First-principles data

YSc2N3 (Cmcm) by HSE → calculated largest spacing between adjacent energy levels near the Fermi level 1.528 eV, calculated HOMO-LUMO energy gap ΔEHL 1.528 eV
Rb₃SbF₆ (R3) by RS-DDH → calculated largest spacing between adjacent energy levels near the Fermi level 7.909 eV, calculated HOMO-LUMO energy gap ΔEHL 7.909 eV
double perovskite Ba2YSbO6 (Fm-3m), Ti substituting for Y, 1 in 4 by DD-PBE0 → calculated largest spacing between adjacent energy levels near the Fermi level 3.635 eV, calculated HOMO-LUMO energy gap ΔEHL 3.635 eV, total spin magnetic moment of the cell 1 μ_B, maximum atom-resolved spin moment 0.806 μ_B
ZnCu₂O₄ (I4₁/amd) by evGW@r²SCAN (remark: not the ground state; doubtful) → calculated largest spacing between adjacent energy levels near the Fermi level 2.308 eV, calculated HOMO-LUMO energy gap ΔEHL 2.308 eV
CaSnO3 (R-3), Se substituting for Sn, 1 in 6 by r²SCAN50 → calculated largest spacing between adjacent energy levels near the Fermi level 6.574 eV, calculated HOMO-LUMO energy gap ΔEHL 6.574 eV [lab value: undoped CaSnO3 (R-3): band gap 4.4 eV (powder, optical absorption)]
K2CdPbO4 (P2/m), neutral K vacancy (site 1 of 2), 32-atom cell by AM05 → calculated largest spacing between adjacent energy levels near the Fermi level 0.728 eV, calculated HOMO-LUMO energy gap ΔEHL 0.000 eV
IrWHf₂O₈ (Cmmm), neutral B interstitial (Bᵢ), supercell size: 24 atoms by MGGAC (remark: doubtful: a missing or small moment may come from starting with too little spin, or none) → calculated largest spacing between adjacent energy levels near the Fermi level 0.764 eV
InSb₂O₄Br (P4/mmm) by HSE → calculated largest spacing between adjacent energy levels near the Fermi level 1.781 eV, calculated HOMO-LUMO energy gap ΔEHL 1.781 eV
Ca₂AsI (R3̄m) by LAK → calculated largest spacing between adjacent energy levels near the Fermi level 2.081 eV, calculated HOMO-LUMO energy gap ΔEHL 2.081 eV
MnMg₂I₆, neutral missing Mg atom (v(Mg)) in a sheet, supercell size: 36 atoms by HSE → calculated largest spacing between adjacent energy levels near the Fermi level 3.183 eV, calculated HOMO-LUMO energy gap ΔEHL 0.096 eV, total spin magnetic moment of the cell 18 μ_B, maximum atom-resolved spin moment 4.693 μ_B
Zn₃HgTe₄ (Pmn2₁), Ga atom occupying a Hg lattice site (Ga(Hg)), 1/4 substitution by HSE → calculated largest spacing between adjacent energy levels near the Fermi level 1.230 eV, calculated HOMO-LUMO energy gap ΔEHL 0.000 eV
tetragonal perovskite strontium hafnium oxide, W atom occupying a Hf lattice site (W(Hf)), 1/6 substitution by CAM-B3LYP (remark: doubtful: the moment doesn't fit the electron count, so bands are partly filled on this k-mesh) → calculated largest spacing between adjacent energy levels near the Fermi level 3.571 eV, calculated HOMO-LUMO energy gap ΔEHL 0.000 eV, total spin magnetic moment of the cell 1.5 μ_B, maximum atom-resolved spin moment 1.124 μ_B [lab value: undoped SrHfO3 (cubic perovskite, Pm-3m): band gap 6.1 eV]